DFT results

At the GGA-PBEsol level, orthorhombic IrCs$_2$OCl$_5$ (001) (#63) (8.6 Å film) shows a maximum site-projected spin moment of 0.755 Bohr magnetons. At the HSE level, Re substituting for Mg in orthorhombic MgSiN2 (Pna21) (25% Re) (remark: doubtful: two programs disagree under PBEsol) shows a maximum site-projected spin moment of 0.474 Bohr magnetons. Experiment gives NiTiO3 (R-3) an ordered moment of 2.25 μB (ilmenite, for Ni). At the r²SCAN-L level, ilmenite nickel titanium oxide (#148) (remark: not the ground state) shows a maximum site-projected spin moment of 1.583 Bohr magnetons. According to r²SCAN+rVV10, the (11-20) face of lanthanum zinc chromium oxide (La2ZnCrO6) (#148) (slab thickness = 11.1 Å) has a maximum site-projected spin moment of 2.476 Bohr magnetons. According to r²SCAN, rhombohedral FeCdC$_2$O$_6$ (#148) has a maximum site-projected spin moment of 3.676 Bohr magnetons. At the r²SCAN level, monoclinic Ag$_2$Cr$_2$SbS$_6$ (010) (#12) (10.7 Å film) shows a maximum site-projected spin moment of 2.774 Bohr magnetons. According to WC, BGe11N16 (P1) (remark: doubtful) has a maximum site-projected spin moment of 0.095 Bohr magnetons. According to r²SCAN+D3(BJ)-ATM, the neutral Ga vacancy (site 4 of 5) in trigonal ordered In$_{0.25}$Ga$_{0.625}$Al$_{0.125}$P (#156) (48-atom cell) has a maximum site-projected spin moment of 0.410 Bohr magnetons. At the HSE level, the (10-11) surface of Eu2O2S (P-3m1) (8.9 Å film) shows a maximum site-projected spin moment of 6.003 Bohr magnetons. According to GGA-PBEsol, Bi substituting for S (site 2 of 4) in SrB2S4 (Cc) (1 in 24) (remark: doubtful: the result may have an error that comes from the set-up or the analysis) has a maximum site-projected spin moment of 0.177 Bohr magnetons. According to HSE06+D3(BJ), a sheet of HfZrV2S8 (C2/m) (1 layer) has a maximum site-projected spin moment of 1.073 Bohr magnetons. At the r²SCAN+rVV10 level, rhombohedral Cu$_3$AgNi (11$\bar{2}$0) (#160) (3.9 Å film) shows a maximum site-projected spin moment of 0.805 Bohr magnetons. According to GGA-PBEsol, rhombohedral MnSc$_2$MgO$_6$ (11$\bar{2}$0) (#148) (10.5 Å film) has a maximum site-projected spin moment of 2.496 Bohr magnetons. At the PBEsol+SOC level, hexagonal CuGdO$_2$ (#194) (remark: doubtful) shows a maximum site-projected spin moment of 6.717 Bohr magnetons and a magnitude of the largest atomic orbital magnetic moment of 0.025 Bohr magnetons. According to r²SCAN+D3(BJ), CuZn2P2O8 (P-1) has a maximum site-projected spin moment of 0.704 Bohr magnetons. At the DD-r²SCANH level, a Hf dopant on a Lu site in C-type lutetium pyrosilicate (1 in 6) (remark: doubtful: differences from other cells or methods may come from unequal k-meshes, smearings or other settings) shows a maximum site-projected spin moment of 0.379 Bohr magnetons. According to HSE, a Nb dopant on a Si site in β-magnesium orthosilicate (1 in 4) (remark: doubtful: two programs disagree under PBEsol) has a maximum site-projected spin moment of 0.731 Bohr magnetons. At the PBEsol+U level, trigonal MnMg$_3$N$_3$ (#147) shows a maximum site-projected spin moment of 2.093 Bohr magnetons. At the HSE level, orthorhombic IrLa$_3$O$_7$ (#63) shows a maximum site-projected spin moment of 1.034 Bohr magnetons. According to r²SCAN+rVV10, tetragonal OsCoSr$_2$O$_6$ (100) (#87) (11.0 Å film) has a maximum site-projected spin moment of 2.749 Bohr magnetons. According to rev-vdW-DF2, a neutral P vacancy in ZrP2O6F2 (P-3) (33-atom cell) has a maximum site-projected spin moment of 1.210 Bohr magnetons. In experiments on Fe3O4 (Fd-3m), the ordered moment is 3.82 μB (single crystal, for Fe, 298 K, A (tetrahedral) site, 1.2% Ti, room temperature uncertain). At the HSE level, Fe3O4 (I41/amd) shows a maximum site-projected spin moment of 4.016 Bohr magnetons. At the r²SCAN level, orthorhombic GaCo$_2$AgF$_8$ (#65) (remark: not the ground state) shows a maximum site-projected spin moment of 2.685 Bohr magnetons. At the r²SCAN level, Ca substituting for Na in elpasolite Cs2NaLaCl6 (Fm-3m) (1 in 4) shows a maximum site-projected spin moment of 0.153 Bohr magnetons. At the r²SCAN level, trigonal Cu$_4$AgNi (10$\bar{1}$0) (#164) (9.0 Å film) (remark: doubtful: two programs disagree under PBEsol) shows a maximum site-projected spin moment of 0.619 Bohr magnetons. At the r²SCAN+D3(BJ)-ATM level, the neutral As vacancy (site 4 of 8) in trigonal ordered Ga$_{0.25}$Al$_{0.75}$As (#156) (64-atom cell) shows a maximum site-projected spin moment of 0.093 Bohr magnetons. At the r²SCAN level, the neutral In vacancy in tetragonal indium(III) arsenate (#141) (36-atom cell) shows a maximum site-projected spin moment of 0.656 Bohr magnetons. According to PBEsol+D3, Mg4Zn12S4Te11I (Cm) (remark: doubtful) has a maximum site-projected spin moment of 0.056 Bohr magnetons. According to N12, rhombohedral NiGeO$_3$ (0001) (#148) (13.6 Å film) has a maximum site-projected spin moment of 1.518 Bohr magnetons. At the PBEsol+SOC level, tetragonal U$_2$O$_2$Te (101) (#139) (7.4 Å film) shows a maximum site-projected spin moment of 2.339 Bohr magnetons and a magnitude of the largest atomic orbital magnetic moment of 2.982 Bohr magnetons. According to optPBE-vdW, a Ge dopant on an Al site in orthorhombic AlMnF$_5$ (#63) (1 in 6) has a maximum site-projected spin moment of 4.581 Bohr magnetons. In experiments on RuScSr2O6 (P21/c), the ordered moment is 1.97 μB (for Ru, 3 K, neutron powder diffraction). At the HLE17 level, monoclinic RuScSr$_2$O$_6$ (#12) (remark: not the ground state) shows a maximum site-projected spin moment of 2.061 Bohr magnetons.